{"compound": "Cu2SO3", "space_group": "P2_1/c", "system": "+1.6% biaxial strain in the (010) plane", "method": "PBEsol", "cell volume per atom [Å³ per atom]": 11}
{"compound": "Ni3Fe4Pt", "space_group": "C2", "method": "PET-OMat-S (machine-learned potential)", "cell volume per atom [Å³ per atom]": 12}
{"compound": "Fe4CoAl2", "space_group": "R-3m", "system": "at 2 GPa", "method": "EAM (force field)", "cell volume per atom [Å³ per atom]": 12}
{"compound": "IrVGe", "space_group": "P-42m", "method": "GAM", "cell volume per atom [Å³ per atom]": 17}
{"compound": "Cu16Rh4TiTa3", "space_group": "P-43m", "system": "at 2 GPa", "method": "PBEsol", "cell volume per atom [Å³ per atom]": 12}
{"compound": "TlInAl2Po4", "space_group": "P4/mcc", "method": "HSE06", "cell volume per atom [Å³ per atom]": 33}
{"compound": "Mg4K2Cs2Sb3As", "space_group": "I4mm", "method": "PBEsol", "cell volume per atom [Å³ per atom]": 33}
{"compound": "HgK2GeSe4", "space_group": "I-42m", "method": "HSE06", "cell volume per atom [Å³ per atom]": 29}
{"compound": "BaSrLi2P2", "space_group": "P-3m1", "method": "PBEsol", "cell volume per atom [Å³ per atom]": 23}
{"compound": "PbSiGe2", "space_group": "Amm2", "method": "PBEsol", "cell volume per atom [Å³ per atom]": 26}
{"compound": "Sn3PbO8", "space_group": "Pm", "system": "+2% biaxial strain in the (001) plane", "method": "revTPSS", "cell volume per atom [Å³ per atom]": 13}
{"compound": "Lu4GeAsSe2", "space_group": "P2/m", "method": "PBEsol", "cell volume per atom [Å³ per atom]": 22}
{"compound": "BiAgCa", "space_group": "P6_3/mmc", "method": "rev-vdW-DF2", "cell volume per atom [Å³ per atom]": 28}
{"compound": "ZnMn8", "space_group": "I4/mmm", "method": "PBEsol", "cell volume per atom [Å³ per atom]": 11}
{"compound": "C15 W2Hf", "space_group": "Fd-3m", "method": "optB88-vdW", "cell volume per atom [Å³ per atom]": 18, "experiment": "volume = 18.16 Å³/atom (diffraction)"}
{"compound": "C10H5F5Fe", "space_group": "P21/m", "system": "at 1 GPa", "method": "rVV10", "cell volume per atom [Å³ per atom]": 10, "experiment": "C10H5F5Fe (P21/m) at ambient pressure: volume = 10.81 Å³/atom (100 K, diffraction)"}
{"compound": "Mg2CdZr", "space_group": "P4/mmm", "method": "LDA", "cell volume per atom [Å³ per atom]": 20}
{"compound": "ZnCaO2", "space_group": "P2_1/m", "system": "at 2 GPa", "method": "PBEsol", "cell volume per atom [Å³ per atom]": 12}
{"compound": "Cs2SiF6", "space_group": "Fm-3m", "system": "-1% biaxial strain in the (111) plane", "method": "PET-OMat-S (machine-learned potential)", "cell volume per atom [Å³ per atom]": 20, "experiment": "unstrained Cs2SiF6 (Fm-3m): volume = 19.52 Å³/atom (diffraction)"}
{"compound": "InAuNi4", "space_group": "C2/m", "system": "at 2.5 GPa", "method": "BEEF-vdW", "cell volume per atom [Å³ per atom]": 14}
{"compound": "CrMo4Si3", "space_group": "I4/mcm", "method": "MACE-MPA-0 (machine-learned potential)", "cell volume per atom [Å³ per atom]": 14}
{"compound": "Al2Li3La", "space_group": "P6/mmm", "method": "PBEsol", "cell volume per atom [Å³ per atom]": 20}
{"compound": "SnAl7Ir2Ba2", "space_group": "P2/m", "method": "MACE-MPA-0 (machine-learned potential)", "cell volume per atom [Å³ per atom]": 22}
{"compound": "ZnMg4SeTe4", "space_group": "Cm", "system": "+0.75% biaxial strain in the (001) plane", "method": "r²SCAN", "cell volume per atom [Å³ per atom]": 31}
{"compound": "ZrNaPO5", "space_group": "C2/c", "system": "+2.4% biaxial strain in the (001) plane", "method": "PBEsol", "cell volume per atom [Å³ per atom]": 13}
{"compound": "FeHfAs", "space_group": "P-62m", "method": "PBEsol", "remark": "not the ground state", "cell volume per atom [Å³ per atom]": 15}
{"compound": "In4N3P", "space_group": "Cm", "method": "PBEsol", "cell volume per atom [Å³ per atom]": 18}
{"compound": "CH4", "space_group": "I-43m", "method": "PET-OMAD-S+D3(BJ) (machine-learned potential)", "cell volume per atom [Å³ per atom]": 9}
{"compound": "B4NPSb2", "space_group": "R3m", "method": "r²SCAN", "cell volume per atom [Å³ per atom]": 14}
{"compound": "C3H20Cl2N2O5Pt", "space_group": "P-1", "system": "at 1.5 GPa", "method": "LDA", "cell volume per atom [Å³ per atom]": 7, "experiment": "C3H20Cl2N2O5Pt (P-1) at ambient pressure: volume = 9.32 Å³/atom (150 K, diffraction)"}
{"compound": "Ga4Co3Pt", "space_group": "R3", "system": "spins alternating (0001) planes", "method": "PBEsol", "cell volume per atom [Å³ per atom]": 13}
{"compound": "Co6LiZnGa4", "space_group": "I4/mmm", "system": "+1% biaxial strain in the (100) plane", "method": "r²SCAN", "cell volume per atom [Å³ per atom]": 11}